DFT results

- YScNb$_3$C$_4$ (Cm), ε$_{biax}$ = +2.4% in the (001) plane, all other strains zero: HSE06 computed band gap 0.0 eV
- PbZrO3 (R-3), +1% uniaxial strain along [0001]: r2SCAN lattice constant a 5.557 Å, lattice constant c 19.51 Å, density 6.617 g/cm³, mean distance to the nearest neighbour 2.134 Å, shortest distance from Zr to its first shell of neighbours 2.097 Å, longest distance from Zr to its first shell of neighbours 2.112 Å [experimental value: unstrained PbZrO3 (Pbam): density 8.3 g/cm³]
- Ti$_5$Co$_6$Ni (Immm), at p = 4.5 GPa: LDA density of states within about 0.4 eV of the Fermi level 0.802 states/eV per atom
- FeB (iron monoboride) (Cmcm), ferromagnetic alignment: PBEsol largest spin moment on one atom 1.176 μB, density of states within about 0.4 eV of the Fermi level 0.793 states/eV per atom, spin polarisation near the Fermi level -51.71 % [experimental value: FeB (Pnma): ordered moment 1.1 μB (for Fe, 4 K, magnetisation)]
- ordered Sn$_{0.2}$Si$_{0.8}$ (I$\bar{4}$m2), +1% (001) biaxial strain: PBEsol energy relative to the unstrained cell 1.891 meV/atom, mean in-plane stress, positive in tension 1.331 GPa
- Mn$_2$CuGa (P4/mmm): r2SCAN magnetic moment 1.9 μB/atom
- Mg$_2$ZrCu (P4/mmm): RPA@r2SCAN formation energy 0.0 eV/atom
- NiAuAgSn$_2$ (P3m1): PET-OMat-S (machine-learned potential) (remark: without LO-TO splitting) highest zone-center phonon 174 cm-1
- Ca$_2$BiSbO$_6$ (R$\bar{3}$): HSE06 lattice constant a 5.868 Å, lattice constant c 14.17 Å, density 5.975 g/cm³, mean distance to the nearest neighbour 2.096 Å
- RbKZnS (F$\bar{4}$3m): r2SCAN (remark: without LO-TO splitting) highest zone-center phonon 125 cm-1
- scheelite-type barium tungstate, shear strain of +4.5% between the [001] and [110] directions: HSE06 computed band gap 6.3 eV
- LaY3Ag2 (P4/mmm): HSE06 density of states within about 0.2 eV of the Fermi level 0.936 states/eV per atom, shear modulus (Hill average) 23.40 GPa, Young's modulus (Hill average) 60.03 GPa, elastic constant C11 74.34 GPa, elastic constant C12 36.57 GPa, elastic constant C13 32.52 GPa
- Hf$_2$MoCo$_6$Al$_3$ (P4/mmm): mBEEF (remark: doubtful) magnetic moment 0.5 μB/atom
- Ca$_2$ScTaO$_6$ (P4/mmm): mBJ (remark: doubtful) electron effective mass 0.55 m_e
- Hf$_2$Ni$_2$GaBi (P$\bar{4}$m2), cell parameters taken from Hf$_2$Pt$_2$GaBi: r2SCAN shear modulus (Hill average) 52.25 GPa, Young's modulus (Hill average) 123.8 GPa, elastic constant C11 135.4 GPa, elastic constant C12 29.43 GPa, elastic constant C13 29.82 GPa
- Cd$_2$Zn$_3$S$_4$Te (R3m): PBEsol (remark: without LO-TO splitting) highest zone-center phonon 329 cm-1
- Zn$_3$SeTe$_2$ (C222), +1.5% (001) biaxial strain: HLE17 hole mass (harmonic mean over directions) 0.311 m_e
- SrLaZn$_2$Si$_2$ (P$\bar{3}$m1): WC density of states within about 0.2 eV of the Fermi level 0.419 states/eV per atom
- Ga$_8$AsP$_3$Sb$_4$ (C2): HSE06 computed smallest direct gap 1.441 eV
- ordered Al$_{1.5}$Ga$_{0.5}$Se$_3$ (Cm): GLLB-SC (remark: doubtful) electron effective mass 0.45 m_e
- BaRu2Ga5 (Immm): r2SCAN density of states within about 0.2 eV of the Fermi level 0.493 states/eV per atom
- Mg$_2$Sc$_6$O (Fm$\bar{3}$m), -4.5% (110) biaxial strain: PBEsol volume 19 Å³/atom
- SrZrF$_6$ (strontium hexafluorozirconate) (Fm$\bar{3}$m): PET-OMat-S (machine-learned potential) (remark: without LO-TO splitting) highest zone-center phonon 601 cm-1
- AlB2N3 (Cm), at 1.5 GPa: HSE06@PBE computed band gap 3.7 eV
- V$_2$W$_2$Mo$_3$ (C2/m): PBEsol volume 15 Å³/atom
- MnPtS$_2$ (R$\bar{3}$m): PET-OMat-S (machine-learned potential) bulk modulus 96 GPa
- Zr$_7$Te (Fm$\bar{3}$m): PBEsol density of states within about 0.2 eV of the Fermi level 1.101 states/eV per atom
- HfSn$_2$SSe$_5$ (P3m1), ε = +1.5% along [1$\bar{1}$00], all other strain components zero: PET-OMat-S+D3(BJ) (machine-learned potential) energy relative to the unstrained cell 1.957 meV/atom, uniaxial stress, positive in tension 1.675 GPa
- CrSeBr (C2/m): rVV10 (remark: without LO-TO splitting) highest zone-center phonon 277 cm-1
- La$_3$Au$_3$AsP$_2$H$_3$ (R3): PET-MAD-S 1.6 (machine-learned potential) elastic constant C44 38.47 GPa, Poisson's ratio (Hill average) 0.314, longitudinal speed of sound in a polycrystal 3.819 km/s, transverse speed of sound in a polycrystal 1.988 km/s, elastic Debye temperature 252.3 K
- Al$_2$STe$_2$ (Imm2): WC computed smallest direct gap 2.203 eV
- C$_6$Al$_2$Cl$_{10}$N$_2$S$_4$ (P$\bar{1}$), at p = 1 GPa: r2SCAN+D3(BJ) computed band gap 0.9 eV